compound; symmetry; functional; remark; result; experiment
NbBeSi; P-62m; r²SCAN; -; calculated Eg 0.0 eV; -
CaGe2K2O12Te2; No. 148; r²SCAN; -; "electric field gradient Vzz at the K site -3.92 10²¹ V/m²; ηQ(K) 0.00; ³⁹K quadrupole resonance frequency ν_NQR 2.86 MHz; ³⁹K quadrupolar coupling constant 5.71 MHz"; -
AlO4P; No. 82; HSE; -; mean atomic volume 16 Å3/atom; AlO4P (P3121): volume 12.86 Å³/atom (diffraction)
Ca7Mg5O24Te4; No. 146; r²SCAN; without LO-TO splitting; top zone-centre optical mode 783 cm-1; -